DFT results

MACE-MPA-0 (machine-learned potential) run on Sr2Y2Ag2SeSTe4 (space group Amm2, no. 38) finished: bulk modulus K = 37 GPa
r²SCAN run on copper indium diselenide (CuInSe2) (space group P-4m2, no. 115) finished: bulk modulus K = 62 GPa; vs measured: CuInSe2 (I-42d): bulk modulus 72 GPa (X-ray diffraction in a diamond anvil cell)
PBEsol run on LaBrClI (space group P-1, no. 2), m/n superlattice, m = 2, n = 2 finished: bulk modulus K = 30 GPa
PET-OMAD-S+D3(BJ) (machine-learned potential) run on Sc2InAlN4 (space group Pm) finished: bulk modulus K = 142 GPa